With GGA-PBE, we obtain for Pb2NbTiO6 (P4/mmm) a cell volume per atom of 13.1 A^3/atom.
With MACE-MPA-0 (machine-learned potential), we obtain for KScTi2O6 (Amm2) a cell volume per atom of 12.3 A^3/atom.
Calculations on NbSeTe (P3m1) (under biaxial strain of -2.4% in the (0001) plane) with PBE+D3(BJ) yield a cell volume per atom of 22.2 A^3/atom.
Calculations on ordered Hf0.5Ti0.5O2 (I-4m2) (under 10 GPa) with LDA yield a cell volume per atom of 11.7 A^3/atom.
With PET-OMAD-S (machine-learned potential), we obtain for Ti3Nb3Al2C4 (P-3m1) (+1% biaxial strain in the (0001) plane) a cell volume per atom of 13.0 A^3/atom.
With GGA-PBEsol, we obtain for Ni4SiGe (P-6m2) a cell volume per atom of 11.0 A^3/atom.
Calculations on HfNbCN (R3m) (under biaxial strain of +4.5% in the (0001) plane) with GGA-PBEsol yield a cell volume per atom of 11.9 A^3/atom.
Calculations on MgZn5Se6 (P3m1) with SevenNet-0 (machine-learned potential) yield a cell volume per atom of 24.2 A^3/atom.
With r²SCAN, we obtain for Au4NBr (I-4m2) a cell volume per atom of 19.1 A^3/atom.
Calculations on PbTe (lead telluride) (P6_3/mmc) with LDA yield a cell volume per atom of 32.7 A^3/atom. As measured, PbTe (Fm-3m) has a volume of 33.90 Å³/atom (diffraction).
With GGA-PBEsol, we obtain for Zn4Ga2O7 (P6_3/mmc) (ε_[11-20] = +1.5%, uniaxial) a cell volume per atom of 11.3 A^3/atom.
Calculations on LiFeF3 (Cmc21) with LDA yield a cell volume per atom of 9.8 A^3/atom.
With MACE-MPA-0 (machine-learned potential), we obtain for MgCdGa4O8 (F-43m) a cell volume per atom of 11.3 A^3/atom.
With MACE-MPA-0 (machine-learned potential), we obtain for Pt3Pd5Ge8 (Pm) a cell volume per atom of 16.6 A^3/atom.
With MACE-MPA-0 (machine-learned potential), we obtain for InAl5N6 (P3m1) a cell volume per atom of 11.5 A^3/atom.
With PBE+D3(BJ), we obtain for zinc-blende aluminum phosphide a cell volume per atom of 20.5 A^3/atom.